Cd1 S2 Zn1 (P3m1)
functional: HSE06@PBE
calculated band gap E$_g$: 2.43 eV

Hf3 O8 Ti1 (P2/m), at 3 GPa
functional: PET-MAD-S 1.6 (machine-learned potential)
V/N: 11.8 Å³ per atom

HgSiBi2 (P3m1), at 1.5 GPa
functional: PET-OMAD-S (machine-learned potential)
V/N: 32.7 Å³ per atom

PbFCl-type CaHBr
functional: revPBE+D3(BJ)
remark: doubtful: it relaxed to a cell whose proportions differ from the given one's by over 8%
V/N: 18.3 Å³ per atom
observed: volume = 19.62 Å³/atom (diffraction)

Nb1 S1 Se3 W1 (P3m1), (0001) in-plane biaxial strain of +0.5%
functional: LDA
electronic density of states near the Fermi level (within about 0.2 eV): 0.465 states/eV per atom

TiSnS4 (P3m1)
functional: r²SCAN
conduction-band effective mass: 0.81 mₑ

Mo2 Se3 Te1 (P3m1)
functional: HSE06@PBE
calculated band gap E$_g$: 1.12 eV
observed: Mo2 Se3 Te1 (alloy, P63/mmc): optical gap = 1.42 eV (1 layer, photoluminescence peak)

Ca1 O4 Zn3 (Cm)
functional: GGA-PBE
remark: doubtful: it includes the strain energy of another functional's geometry
ΔE$_f$: -1.72 eV atom⁻¹

Co2 Ir1 Si4 Ti1 (Pm), at 8 GPa
functional: GGA-PBEsol
distance from Ti to its farthest first-shell neighbor: 2.759 angstrom
change in cell volume: -3.696 %

MnZnO3 (R32), -1.5% biaxial strain in the (0001) plane
functional: GGA-PBEsol
remark: doubtful
hole conductivity effective mass (directional harmonic mean): 3.448 mₑ

Ge1 N2 Zn1 (R3m)
functional: PBE+D3
remark: without LO-TO splitting
highest-frequency Γ mode without LO–TO splitting: 732 cm⁻¹
observed: Ge1 N2 Zn1 (Pna21): highest zone-centre phonon = 785.9 cm⁻¹ (single crystal, polarized micro-Raman)

As2 Pb1 Se2 Te2 (R-3m)
functional: LDA
c$_{44}$: 29.97 GPa
ν (Hill average): 0.238